Calculated properties

HISS predicts that orthorhombic ordered Sn0.125Si0.875 in #38 has a theoretical band gap of 0.95 eV.

r²SCAN gives monoclinic VOCl2Br in #12 a theoretical band gap of 1.25 eV.

r²SCAN gives tetragonal Pb2Ru in #140 (3 GPa) a theoretical band gap of 0.00 eV.

In the lab, unstrained BP (zinc blende, F-43m) shows a band gap of 2.0 eV. GW (G0W0@PBE) gives zinc-blende boron phosphide (biaxial ε∥ = -1.2%, (111) plane) a theoretical band gap of 1.90 eV.

optB86b-vdW gives monoclinic NbBiSr2O6 in #12 (in the Ba2BiNbO6 lattice) a theoretical band gap of 2.09 eV.

HSE06 predicts that tetragonal ordered AlAs0.5Sb0.5 in #115 (biaxial ε∥ = -2.4%, (001) plane) has a theoretical band gap of 1.35 eV.

PBEsol predicts that orthorhombic ZnRb2O2 in #72 has a theoretical band gap of 2.04 eV.

r²SCAN+rVV10 predicts that trigonal GaInSTe in #164 (biaxial ε∥ = -0.5%, (0001) plane) (remark: doubtful: the gap is so narrow that the bands may be crossed or inverted) has a theoretical band gap of 0.13 eV.

optB88-vdW predicts that cubic Ba2AlNbO6 (barium aluminum niobate) in #225 (uniaxial strain ∥ [111]: -2.4%) has a theoretical band gap of 2.88 eV.

HSE06 gives rhombohedral Zr2Si3C4Ge in #160 (6 GPa) a theoretical band gap of 0.00 eV.

r²SCAN0+SOC gives rhombohedral AlLuY2O6 in #148 (biaxial ε∥ = -2%, (10-10) plane) a theoretical band gap of 6.89 eV.

HSE06 gives HfTiLi2 in P4mm a theoretical band gap of 0.00 eV.

When unstrained HfS3 (ZrSe3 type, P21/m) is measured, the optical gap is 1.95 eV (diffuse reflectance spectroscopy). HSE06+D3 gives monoclinic HfS3 (hafnium trisulfide) in #11 (uniaxial strain ∥ [010]: +1.5%) a theoretical band gap of 2.02 eV.

r²SCAN predicts that tetragonal HgNa2SiS4 in #121 (ε = -4.5% along [110], all other strain components zero) has a theoretical band gap of 1.68 eV.

As measured, ZnCN2 (I-42d) has a band gap of 4.32 eV (indirect gap). HSE06 predicts that ZnCN2 in C2/m has a theoretical band gap of 3.33 eV.

HSE03 gives orthorhombic AuCaC2 in #38 (in the CaNiC2 lattice) a theoretical band gap of 0.00 eV.